Computed values

At the DFT (r2SCAN) level, tetragonal RbIr2B2 (I4/mmm, tetragonal) shows a volume of 19.3 Å³/atom.
At the r²SCAN+U level, orthorhombic CaV2O4 (C2221, orthorhombic) shows a volume of 10.6 Å³/atom. In the lab, CaV2O4 (Pnma) shows a volume of 10.54 Å³/atom (diffraction).
At the r²SCAN+rVV10 level, rhombohedral Li4YMgP3 (R3m, rhombohedral) shows a volume of 16.7 Å³/atom.
At the hybrid DFT (HSE06) level, hexagonal Ca2Mo3O8 (P63mc, hexagonal) shows a volume of 12.5 Å³/atom.
According to DFT (r2SCAN), tetragonal MgAu2O4 (I41, tetragonal) has a volume of 11.9 Å³/atom.
According to DFT (r2SCAN), rhombohedral Mg4GeS5 (R-3m, rhombohedral) has a volume of 18.2 Å³/atom.
At the DFT (r2SCAN) level, B2 CuBe shows a volume of 9.6 Å³/atom. As measured, CuBe (Pm-3m) has a volume of 9.82 Å³/atom (diffraction).
At the r²SCAN+U+rVV10 level, rhombohedral CoAl(BO3)2 (R-3, rhombohedral) shows a volume of 7.8 Å³/atom.
According to DFT (r2SCAN), orthorhombic dimolybdenum nitride (Cmcm, orthorhombic) has a volume of 12.0 Å³/atom. In the lab, Mo2N (I41/amd) shows a volume of 11.76 Å³/atom (diffraction).
According to DFT (r2SCAN), RbAu (Pm-3m) has a volume of 34.5 Å³/atom. Measurements on it find a volume of 34.64 Å³/atom (diffraction).
According to DFT (r2SCAN), AgPdAuO4 (Pmc21) has a volume of 15.1 Å³/atom.
According to DFT (r2SCAN), orthorhombic TiCoB4 (Pbam, orthorhombic) has a volume of 8.0 Å³/atom.
At the hybrid DFT (HSE06) level, Al2GeO5 (C2/c) shows a volume of 9.0 Å³/atom.
At the DFT (r2SCAN) level, monoclinic Ta7O16(BO3) (Pm, monoclinic) shows a volume of 13.5 Å³/atom.
According to DFT (r2SCAN), Ba2Sr3P3H (C2/m) has a volume of 29.0 Å³/atom.
At the r²SCAN+rVV10 level, PbPtSe (Pca21) shows a volume of 21.8 Å³/atom.
According to DFT (r2SCAN), Ba6ThO8 (Fm-3m) has a volume of 22.1 Å³/atom.
According to DFT (r2SCAN), hexagonal CaTaN2 (P63/mmc, hexagonal) has a volume of 12.0 Å³/atom.
According to r²SCAN+rVV10, Na2AuSb (Cmcm) has a volume of 25.1 Å³/atom. In the lab, Na2AuSb (Cmcm) shows a volume of 25.62 Å³/atom (diffraction).
According to DFT (r2SCAN), monoclinic Cu2MgS3 (Cc, monoclinic) has a volume of 19.0 Å³/atom.
At the DFT (r2SCAN) level, GeSiO(PO4)2 (P1) shows a volume of 13.3 Å³/atom.
At the DFT (r2SCAN) level, ScAl4 (Cmmm) shows a volume of 16.9 Å³/atom.
According to DFT (r2SCAN), monoclinic PtPSCl (Pc, monoclinic) has a volume of 23.4 Å³/atom.
At the r²SCAN+rVV10 level, cubic Ag3TaSe4 (P-43m, cubic) shows a volume of 29.1 Å³/atom.
According to DFT (r2SCAN), CdZnGe2P4 (I-4) has a volume of 21.2 Å³/atom.
According to r²SCAN+rVV10, hexagonal Cs3LiZnGaSb3 (P-6, hexagonal) has a volume of 36.5 Å³/atom.
At the DFT (r2SCAN) level, tetragonal Pd5GaI2 (I4/mmm, tetragonal) shows a volume of 21.3 Å³/atom.
At the r²SCAN+rVV10 level, tetragonal Ag3GeS4 (I-42m, tetragonal) shows a volume of 22.0 Å³/atom.
According to DFT (r2SCAN), orthorhombic tantalum oxynitride (Pbca, orthorhombic) has a volume of 12.1 Å³/atom. Experiment gives TaON (P21/c) a volume of 10.66 Å³/atom (diffraction).
At the DFT (r2SCAN) level, CuCd2Se2I (P3m1) shows a volume of 28.6 Å³/atom.
At the HSEsol level, monoclinic Ba3GaN3 (P21/c, monoclinic) shows a volume of 19.2 Å³/atom.
At the hybrid DFT (HSE06) level, orthorhombic GaHfNbO6 (Pna21, orthorhombic) shows a volume of 11.0 Å³/atom.